Calculated properties

rhombohedral Rb$_{3}$Lu$_{2}$(AsO$_{4}$)$_{3}$ (R-3c); DFT-r2SCAN; calculated energy gap: 4.77 eV
orthorhombic Na$_{2}$AgAs (Cmcm); mBJ; calculated mBJ band gap indirectness (E$_{dir}$ − E$_{g}$): 0.16 eV
BiCrO3 (R3c); DFT-r2SCAN; largest atomic magnetic moment: 2.36 μB; magnetization: 0.00 T; energy advantage of parallel spin alignment over the best alternative arrangement: -24 meV per magnetic atom; vs experiment: BiCrO3 (C2/c): saturation moment per atom 0.01 μB (in a saturating field, approximate weak net moment of antiferromagnet, below 120 K); BiCrO3 (monoclinic distorted perovskite, C2/c): ordered moment 2.55 μB (powder, for Cr, neutron diffraction)
trigonal TmPtOS$_{2}$Cl (P-3m1); vdW-DF-cx; atomic volume: 18.5 A^3/atom